{"compound": "body-centered cubic vanadium", "method": "GGA-PBEsol", "average volume per atom [Å3/atom]": 13.0, "experimental value": "volume 13.85 Å³/atom (diffraction)"}
{"compound": "TiSnSe4", "space_group": "Imma", "method": "MACE-MPA-0 (machine-learned potential)", "average volume per atom [Å3/atom]": 26.0}
{"compound": "TaNbP2", "space_group": "C2", "method": "PET-OMAD-S (machine-learned potential)", "average volume per atom [Å3/atom]": 15.5}
{"compound": "Au2Ag7In3", "space_group": "Amm2", "method": "PET-MAD-S 1.6 (machine-learned potential)", "average volume per atom [Å3/atom]": 18.9}
{"compound": "CrSb2", "space_group": "Pnnm", "method": "MACE-MPA-0 (machine-learned potential)", "average volume per atom [Å3/atom]": 22.9, "experimental value": "volume 22.59 Å³/atom (diffraction)"}
{"compound": "PdNiGaAl", "space_group": "P4mm", "method": "PET-OMat-S (machine-learned potential)", "average volume per atom [Å3/atom]": 13.5}
{"compound": "beta-Si3N4", "space_group": "P63/m", "method": "DFT-LDA", "average volume per atom [Å3/atom]": 10.2, "experimental value": "volume 10.40 Å³/atom (295 K, diffraction)"}
{"compound": "hexagonal sodium bismuthide", "space_group": "P6_3/mmc", "method": "DFT-LDA", "average volume per atom [Å3/atom]": 28.8}
{"compound": "IrCuAl2", "space_group": "P6_3mc", "method": "PET-OMat-S (machine-learned potential)", "average volume per atom [Å3/atom]": 14.8}
{"compound": "ZrSnS2Se2", "space_group": "P2/m", "method": "rev-vdW-DF2", "average volume per atom [Å3/atom]": 24.8}
{"compound": "NaTi2O4", "space_group": "Fd-3m", "method": "SevenNet-l3i5 (machine-learned potential)", "average volume per atom [Å3/atom]": 11.8, "experimental value": "NaTi2O4 (Pnma): volume 10.51 Å³/atom (diffraction)"}
{"compound": "Mn3Cu2AuSn2", "space_group": "Pm", "method": "GGA-PBE", "average volume per atom [Å3/atom]": 15.8}
{"compound": "FePdNi", "space_group": "Imm2", "method": "DFT-LDA", "average volume per atom [Å3/atom]": 11.9}
{"compound": "titanium dioxide(B)", "space_group": "C2/m", "method": "MACE-MPA-0+D3(BJ) (machine-learned potential)", "average volume per atom [Å3/atom]": 12.1, "experimental value": "TiO2 (P42/mnm): volume 10.39 Å³/atom (diffraction)"}
{"compound": "full-Heusler NbFe2Al", "space_group": "Fm-3m", "method": "MACE-MPA-0+D3(BJ) (machine-learned potential)", "average volume per atom [Å3/atom]": 12.7}
{"compound": "ordered In0.25Ga0.25Al0.5N", "space_group": "Pm", "method": "PET-OMat-S (machine-learned potential)", "average volume per atom [Å3/atom]": 12.1}
{"compound": "tetragonal InTe", "space_group": "I4/mcm", "method": "DFT-LDA", "average volume per atom [Å3/atom]": 30.1, "experimental value": "InTe (Fm-3m): volume 29.22 Å³/atom (diffraction)"}
{"compound": "MgS", "space_group": "P42/mnm", "method": "DFT-LDA", "average volume per atom [Å3/atom]": 22.9, "experimental value": "MgS (Fm-3m): volume 17.61 Å³/atom (diffraction)"}
{"compound": "Rb2CdCl4", "space_group": "I4/mmm", "method": "GGA-PBEsol", "average volume per atom [Å3/atom]": 30.7}
{"compound": "HfO2", "space_group": "Pca21", "method": "PET-MAD-S 1.6 (machine-learned potential)", "average volume per atom [Å3/atom]": 11.1, "experimental value": "HfO2 (P21/c): volume 11.53 Å³/atom (diffraction)"}
{"compound": "BaPbS2", "space_group": "P2_1/c", "method": "DFT-LDA", "average volume per atom [Å3/atom]": 28.8}
{"compound": "ordered Si0.75Ge0.25", "space_group": "P-4m2", "method": "GFN1-xTB (tight binding)", "average volume per atom [Å3/atom]": 22.5}
{"compound": "ordered CuAl0.5Ga0.5Se2", "space_group": "I-4", "method": "MACE-MPA-0 (machine-learned potential)", "average volume per atom [Å3/atom]": 22.5}
{"compound": "ordered InTe0.5Se0.5", "space_group": "P4/mmm", "method": "GGA-PBE", "average volume per atom [Å3/atom]": 28.7}
{"compound": "PdSn4", "space_group": "Ccce", "method": "r²SCAN", "average volume per atom [Å3/atom]": 24.2, "experimental value": "volume 23.55 Å³/atom (diffraction)"}
{"compound": "zinc-blende cadmium sulfide", "space_group": "F-43m", "method": "GGA-PBEsol", "average volume per atom [Å3/atom]": 24.7, "experimental value": "volume 24.81 Å³/atom (diffraction)"}
{"compound": "Th4CdCu", "space_group": "I422", "method": "r²SCAN", "average volume per atom [Å3/atom]": 27.6}
{"compound": "ordered Sn0.5Si0.25Ge0.25S2", "space_group": "C2", "method": "GGA-PBE", "average volume per atom [Å3/atom]": 26.9}
{"compound": "calcium metasilicate", "space_group": "R-3c", "method": "r²SCAN", "average volume per atom [Å3/atom]": 13.8, "experimental value": "CaSiO3 (P-1): volume 12.18 Å³/atom (diffraction)"}
{"compound": "BiSb3Sn4O14", "space_group": "R-3m", "method": "SevenNet-0 (machine-learned potential)", "average volume per atom [Å3/atom]": 13.7}
{"compound": "AgBa3N", "space_group": "P6_3/mmc", "method": "GGA-PBEsol", "average volume per atom [Å3/atom]": 32.5}
{"compound": "ordered SnSe0.5S0.5", "space_group": "P4/mmm", "method": "GGA-PBEsol", "average volume per atom [Å3/atom]": 24.9}